Computed values

| formula | symmetry | system | theory | cell volume per atom [Å^3/atom] | experimental value |
|---|---|---|---|---|---|
| ScAgSn | P-6m2 | - | vdW-DF3-opt1 | 20 | ScAgSn (P-62m): volume = 20.94 Å³/atom (293 K, diffraction) |
| Ti2HfSiC4 | P3m1 | ε_biax = +1.6% in the (0001) plane | PET-OMat-S+D3(BJ) (machine-learned potential) | 13 | - |